{"compound": "β′-AgZn", "lab value": "C11 101.9 GPa (ultrasonic pulse-echo data of Matsuo 1980), C44 54.8 GPa (ultrasonic pulse-echo data of Matsuo 1980)", "method": "PET-MAD-S 1.6 (machine-learned potential)", "VRH shear modulus G [GPa]": 20.22, "Young's modulus E in the Hill approximation [GPa]": 56.40, "single-crystal elastic constant C11 [GPa]": 90.78, "single-crystal elastic constant C12 [GPa]": 88.05, "single-crystal elastic constant C44 [GPa]": 61.00, "Poisson's ratio from the Hill-averaged bulk and shear moduli": 0.394}
{"compound": "cubic ordered Mg0.75Zn0.25O", "space_group": "Pm-3m", "method": "revPBE", "computed direct band gap [eV]": 3.264}
{"compound": "Rb5AgTe3", "space_group": "P-62m", "method": "PBEsol", "electron band mass [m_0]": 0.24}
{"compound": "NbMo5", "space_group": "Cmmm", "system": "+2% biaxial strain in the (001) plane, other dimensions held", "method": "LDA", "mean density of states in a window of roughly ±0.2 eV centred on E_F [states/eV per atom]": 0.559}
{"compound": "trigonal ordered Hg0.5Zn0.5S0.75Se0.25", "space_group": "P3m1", "method": "r2SCAN", "hole effective mass m_h* harmonically averaged over directions [m_0]": 0.265}
{"compound": "ZrPtS2Se2", "system": "isolated sheet, +4.5% uniaxial strain along a shortest lattice vector, other dimensions held", "method": "HSE06@PBE", "computed direct band gap [eV]": 1.786}
{"compound": "La2Mn17C2", "space_group": "C2/m", "method": "PBE", "length of lattice vector a [Å]": 9.642, "b [Å]": 8.798, "lattice parameter c [Å]": 6.480, "angle β between the conventional lattice vectors a and c [degrees]": 98.30}
{"compound": "rhombohedral ordered Sn0.2Ge0.8S0.4Se0.6", "space_group": "R3m", "system": "-1% biaxial strain in the (10-10) plane", "method": "PET-OMat-S (machine-learned potential)", "strain energy per atom [meV per atom]": 0.866, "average of the two in-plane principal stresses (tension taken as positive) [GPa]": -0.574}
{"compound": "orthorhombic CaSnTi2O6", "space_group": "Amm2", "method": "MACE-MPA-0 (machine-learned potential)", "formation energy per atom [eV/atom]": -2.90}
{"compound": "ScB7N8", "space_group": "Amm2", "method": "PBE+D3(BJ)", "formation energy per atom [eV/atom]": -0.97}
{"compound": "orthorhombic HYO2", "space_group": "Pnma", "method": "PBE", "hole effective mass m_h* harmonically averaged over directions [m_0]": 2.850}
{"compound": "trigonal InGa2As3", "space_group": "P3m1", "method": "PET-OMAD-S (machine-learned potential)", "cell volume per atom [Å³/atom]": 24.6}
{"compound": "MgCdSn2O4", "space_group": "Pm", "system": "on the lattice of MgCdZn2O4", "method": "PBEsol", "computed direct band gap [eV]": 0.829}
{"compound": "tetragonal Ru2HgSi", "space_group": "P4/mmm", "system": "+1.2% uniaxial strain along [110]", "method": "PBEsol", "mean density of states in a window of roughly ±0.2 eV centred on E_F [states/eV per atom]": 1.078, "average Fermi velocity [10⁵ m/s]": 3.120, "strain energy per atom [meV per atom]": 1.225, "stress along the uniaxial loading direction (positive for tension) [GPa]": 2.522}
{"compound": "orthorhombic ordered Sn0.5Ge0.5", "space_group": "Imm2", "system": "+1% biaxial strain in the (001) plane, other dimensions held", "method": "GFN1-xTB (tight binding)", "strain energy per atom [meV per atom]": 2.593, "average of the two in-plane principal stresses (tension taken as positive) [GPa]": 1.411}
{"compound": "tetragonal Sr2PtTeO6", "space_group": "I4/m", "system": "at 4 GPa", "method": "PBE", "length of lattice vector a [Å]": 5.702, "lattice parameter c [Å]": 8.317, "density [g/cm^3]": 7.295, "average nearest-neighbor distance [Å]": 2.168, "smallest first-neighbour distance of strontium [Å]": 2.596, "longest Sr–neighbour distance in the first coordination sphere [Å]": 2.851}